Crystal; Space group; System; Theory; Result; expt.
SnGeS3Se; No. 1; -; SevenNet-l3i5 (machine-learned potential); "VRH shear modulus G 8.67 GPa; modulus of elasticity (Hill average) 21.35 GPa; ν_H 0.231; aggregate compressional wave velocity V_P 2.679 km/s; transverse wave speed c_T in a polycrystalline solid 1.584 km/s; Θ_D (elastic) 169.4 K"; -
Al2AsBi; No. 156; on the lattice of Al2AsSb; LDA; "VRH shear modulus G 26.35 GPa; modulus of elasticity (Hill average) 69.87 GPa; elastic stiffness constant C11 104.0 GPa; elastic stiffness constant C12 54.62 GPa; elastic stiffness constant C13 38.82 GPa; elastic stiffness constant C33 129.8 GPa"; -
PbSnSTe; No. 123; -; revTPSS; "VRH shear modulus G 26.55 GPa; modulus of elasticity (Hill average) 67.25 GPa; elastic stiffness constant C11 83.16 GPa; elastic stiffness constant C12 52.92 GPa; elastic stiffness constant C13 6.59 GPa; elastic stiffness constant C33 133.5 GPa"; -
MnCo3; No. 221; -; MEAM (force field); "VRH shear modulus G 73.24 GPa; modulus of elasticity (Hill average) 194.7 GPa; elastic stiffness constant C11 260.1 GPa; elastic stiffness constant C12 154.9 GPa; elastic stiffness constant C44 91.41 GPa; ν_H 0.329"; -
Lu2InGaO6; No. 164; -; MACE-MPA-0+D3(BJ) (machine-learned potential); "VRH shear modulus G 23.69 GPa; modulus of elasticity (Hill average) 67.54 GPa; elastic stiffness constant C11 228.0 GPa; elastic stiffness constant C12 221.4 GPa; elastic stiffness constant C13 77.63 GPa; elastic stiffness constant C33 203.4 GPa"; -
CGeSi14; No. 111; -; PBE; "VRH shear modulus G 66.26 GPa; modulus of elasticity (Hill average) 161.2 GPa; elastic stiffness constant C11 163.4 GPa; elastic stiffness constant C12 60.11 GPa; elastic stiffness constant C13 61.35 GPa; elastic stiffness constant C33 161.2 GPa"; -
Mg2Si; Fm-3m; -; AM05; "VRH shear modulus G 46.72 GPa; modulus of elasticity (Hill average) 109.8 GPa; elastic stiffness constant C11 119.2 GPa; elastic stiffness constant C12 24.98 GPa; elastic stiffness constant C44 46.47 GPa; ν_H 0.175"; shear modulus = 47.6 GPa (Voigt average from measured stiffnesses), Young's modulus = 120 GPa (antifluorite), C11 = 121 GPa (300 K), C12 = 22 GPa, C44 = 46.4 GPa (single crystal, 298 K, adiabatic), Poisson's ratio = 0.18
ZnTe; No. 160; -; PBEsol; "VRH shear modulus G 24.43 GPa; modulus of elasticity (Hill average) 63.18 GPa; E − E_WZ -4.70 meV atom⁻¹; ν_H 0.293; aggregate compressional wave velocity V_P 3.816 km/s; transverse wave speed c_T in a polycrystalline solid 2.064 km/s"; ZnTe (F-43m): shear modulus = 23.4 GPa, Young's modulus = 61.1 GPa, Poisson's ratio = 0.3, longitudinal speed of sound = 3.8 km/s (298 K)
TiCoGe2; No. 31; -; PET-OMat-S (machine-learned potential); "VRH shear modulus G 42.26 GPa; modulus of elasticity (Hill average) 114.7 GPa; ν_H 0.356; aggregate compressional wave velocity V_P 5.118 km/s; transverse wave speed c_T in a polycrystalline solid 2.417 km/s; Θ_D (elastic) 332.3 K"; -
HfTi3NbN5; No. 160; -; SevenNet-0 (machine-learned potential); "VRH shear modulus G 101.1 GPa; modulus of elasticity (Hill average) 268.9 GPa; elastic stiffness constant C11 397.6 GPa; elastic stiffness constant C12 178.8 GPa; elastic stiffness constant C13 222.8 GPa; elastic stiffness constant C33 330.4 GPa"; -
Al3PAsSb; P3m1; -; MACE-MPA-0 (machine-learned potential); "VRH shear modulus G 31.43 GPa; modulus of elasticity (Hill average) 82.34 GPa; elastic stiffness constant C11 118.8 GPa; elastic stiffness constant C12 49.20 GPa; elastic stiffness constant C13 45.55 GPa; elastic stiffness constant C33 131.6 GPa"; -
SnSi11; No. 156; -; SevenNet-l3i5 (machine-learned potential); "VRH shear modulus G 38.45 GPa; modulus of elasticity (Hill average) 99.07 GPa; elastic stiffness constant C11 135.2 GPa; elastic stiffness constant C12 53.58 GPa; elastic stiffness constant C13 44.31 GPa; elastic stiffness constant C33 147.9 GPa"; -